InSiO$_{3}$ (P-31m, trigonal), under uniaxial strain of -1% in the [1-100] direction by DFT-HSE06 -> mean atomic volume 13.5 Å3/atom
Ag$_{2}$AsOF$_{5}$ (Imm2, orthorhombic), biaxial ε$_{∥}$ = +2%, (001) plane by SevenNet-l3i5 (machine-learned potential) -> mean atomic volume 18.8 Å3/atom
NbWZr2S8 (P3m1) by r²SCAN+D3(BJ)-ATM -> mean atomic volume 20.7 Å3/atom
C5H6N2O5 (P-1) by r²SCAN+rVV10 -> mean atomic volume 8.8 Å3/atom; vs lab value: volume = 9.51 Å³/atom (298 K, diffraction)
SrNi$_{2}$P$_{2}$ (I4/mmm, tetragonal), biaxial ε$_{∥}$ = +2.4%, (110) plane by SevenNet-l3i5 (machine-learned potential) -> mean atomic volume 17.3 Å3/atom
Ag$_{2}$Cu$_{7}$ (P-31m, trigonal) by DFT-PBEsol -> mean atomic volume 12.6 Å3/atom
CuCr$_{2}$SnO$_{6}$ (R3, rhombohedral) by DFT-r2SCAN -> mean atomic volume 10.4 Å3/atom
Hf$_{2}$NbSnS$_{8}$ (P2/m, monoclinic), under uniaxial strain of +1% in the [001] direction by r²SCAN+D3(BJ) -> mean atomic volume 21.9 Å3/atom
Ti$_{2}$Nb$_{4}$Mo$_{8}$AlAg (C2/m, monoclinic), under uniaxial strain of +0.8% in the [100] direction by DFT-r2SCAN -> mean atomic volume 16.3 Å3/atom
Fe$_{2}$Pd$_{3}$Pt$_{2}$Ni (Amm2, orthorhombic), under uniaxial strain of -3% in the [010] direction by DFT-r2SCAN -> mean atomic volume 13.8 Å3/atom
C$_{16}$H$_{12}$O$_{2}$ (P2$_{1}$, monoclinic) by r²SCAN+D3(BJ) -> mean atomic volume 9.5 Å3/atom
CaOF (C2/m, monoclinic) by DFT-r2SCAN -> mean atomic volume 13.1 Å3/atom
Sc$_{4}$PdPt$_{2}$Ga (R-3m, rhombohedral) by DFT-r2SCAN -> mean atomic volume 18.0 Å3/atom
Si13C (Imm2), at 15 GPa by GAM -> mean atomic volume 16.2 Å3/atom
ordered Ge$_{0.875}$Si$_{0.125}$ (P-4m2, tetragonal), under uniaxial strain of -1% in the [100] direction by PET-OMAD-S (machine-learned potential) -> mean atomic volume 22.2 Å3/atom
Cu2HgAl2S5 (P1), Cm order with 68% unlike pairs by DFT-PBEsol -> mean atomic volume 19.3 Å3/atom